2H-copper indium oxide (P63/mmc), biaxially strained by +3.6% in the (0001) plane / HSE06 hybrid DFT / calculated minimum direct energy gap: 2.269 eV
monoclinic YInAlN3 (P21), applied [100]–[010] shear of +2.4% / MACE-MPA-0 (machine-learned potential) / energy relative to the unstrained structure: 1.616 meV atom⁻¹ / τ_shear: 1.479 GPa
InAl7N8 (Cm) / GGA-PBEsol / smallest first-neighbour distance of indium: 2.065 Å / longest In bond length in the first coordination shell: 2.139 Å
monoclinic CuGaSi2O6 (C2/c), keeping the CuAlSi2O6 lattice / GGA-PBEsol / electron effective mass m*: 0.64 mₑ
monoclinic Ag3Cu2Cl5 (C2/m), biaxially strained by -2% in the (010) plane / GGA-PBEsol / unit cell dimension a: 12.89 Å / cell length b: 4.162 Å / unit-cell parameter c: 8.690 Å / density: 5.065 g/cm^3 / mean nearest-neighbour distance: 2.389 Å / smallest first-neighbour distance of chlorine: 2.268 Å
monoclinic Zr2GeSi3 (C2) / GGA-PBEsol / formation enthalpy: -0.65 eV per atom
hexagonal platinum silicide (PtSi) (P63mc) / SCAN (remark: doubtful: it includes the strain energy of another functional's geometry) / relative energy E_rel (reference: Pnma structure): 320.7 meV atom⁻¹
In5AlN6 (P3m1) / PET-OMat-S (machine-learned potential) / average volume per atom: 15.2 A^3/atom
cubic SbRb3 (Fm-3m) / SCAN / calculated E_gap: 1.00 eV [observed: band gap = 1.0 eV (cubic, Li3Bi type, p-type)]
SrCaO2 (P-6m2), -1% uniaxial strain along [1-100] / GGA-PBEsol / unit cell dimension a: 3.390 Å / unit-cell parameter c: 5.988 Å / density: 4.417 g/cm^3 / mean nearest-neighbour distance: 2.438 Å / smallest first-neighbour distance of calcium: 2.416 Å / longest Ca bond length in the first coordination shell: 2.437 Å
Cu2CdSnO4 (P-3m1), -0.75% biaxial strain in the (0001) plane / DFT-LDA / net magnetic moment μ: 0.06 μB/atom
trigonal Ru7Rh3 (P3m1), biaxially strained by +3% in the (10-10) plane / GGA-PBEsol / average volume per atom: 13.9 A^3/atom
orthorhombic TaNb3O8 (Cmmm) / GGA-PBEsol / average volume per atom: 11.7 A^3/atom
rhombohedral Ga5AlP3Sb3 (R3) / r2SCAN meta-GGA / calculated E_gap: 0.00 eV
tetragonal LaTiAl2O6 (I-42m) / GGA-PBEsol / density: 5.617 g/cm^3 / mean nearest-neighbour distance: 1.969 Å / unit cell dimension a: 5.156 Å / unit-cell parameter c: 7.487 Å / avg. NN distance at the Ti site (12 neighbors): 2.608 Å
ZrPtS4 (P2/m) / PBE+D3(BJ) / formation enthalpy: -0.96 eV per atom
PbF2 (Fm-3m) / DFT-LDA / wavenumber of the lowest-lying optical phonon at the Brillouin zone centre (negative if imaginary): 130.4 cm-1 / one-third of the trace of the high-frequency dielectric tensor: 3.444 / direction-averaged n(0): 1.856 / extraordinary minus ordinary refractive index: 0.000 [observed: electronic permittivity = 2.9 (fluorite, approximate value), refractive index = 1.73 (cubic, at 2000 nm)]
hexagonal Ti6AlSiC4 (P-6m2) / DFT-LDA / D(E) averaged from about 0.4 eV below to about 0.4 eV above EF: 0.329 states/eV per atom
tetragonal YSc2AlN4 (P4mm) / MACE-MPA-0 (machine-learned potential) / wavenumber of the lowest-lying optical phonon at the Brillouin zone centre (negative if imaginary): -269.2 cm-1
tetragonal SrCaZrTiO6 (P4/n), -1.2% uniaxial strain parallel to [110] / GGA-PBE / unit-cell parameter c: 8.147 Å / density: 4.731 g/cm^3 / mean nearest-neighbour distance: 2.093 Å / smallest first-neighbour distance of strontium: 2.584 Å / longest Sr bond length in the first coordination shell: 2.799 Å / mean ε_trans: 0.243 %
rhombohedral Pb2F3Cl (R3m) / GW (G0W0 from PBEsol) / calculated E_gap: 5.64 eV
SrCaRu2O6 (Imm2) / SevenNet-l3i5 (machine-learned potential) / formation enthalpy: -1.77 eV per atom
H2CoO2 (P-3m1), -1% biaxial strain in the (0001) plane / r2SCAN+rVV10 / average volume per atom: 7.5 A^3/atom
In2TeS (Fmmm) / SevenNet-l3i5 (machine-learned potential) (remark: without LO-TO splitting) / highest-frequency Γ mode without LO–TO splitting: 293 cm-1
tetragonal HfSnSi2O8 (I-4m2) / SevenNet-0 (machine-learned potential) (remark: without LO-TO splitting) / highest-frequency Γ mode without LO–TO splitting: 967 cm-1
tetragonal hafnium germanate (HfGeO4) (P-4m2), keeping the HfSnO4 lattice / GGA-PBEsol / mean nearest-neighbour distance: 1.990 Å / avg. NN distance at the Ge site (4 neighbors): 1.974 Å
tetragonal Na2BaNBr (P4/mmm) / GGA-PBE / calculated E_gap: 0.00 eV
TaSi3C4 (P3m1) / GFN1-xTB (tight binding) / c33: 367.6 GPa / c44: 63.39 GPa / Poisson's ratio (Voigt–Reuss–Hill average): 0.283 / speed of sound (longitudinal, polycrystalline): 7.425 km/s / polycrystalline transverse sound velocity: 4.082 km/s / θD from elastic constants: 593.3 K
MnZnTe2 (R-3m), +2.4% uniaxial strain along [0001] / GGA-PBE / calculated E_gap: 0.00 eV [observed: unstrained MnZnTe2 (alloy, F-43m): optical gap = 2.0 eV (UV-vis-NIR absorption edge)]
SnGe3 (P-4m2), Pmm2 order / GFN1-xTB (tight binding) / average volume per atom: 26.1 A^3/atom
Ag2TlVF7 (Imma) / PBE+U / largest atomic spin magnetic moment: 1.370 Bohr magnetons
tetragonal LuCoF6 (P42/mcm) / PBE+U / net magnetic moment μ: 0.50 μB/atom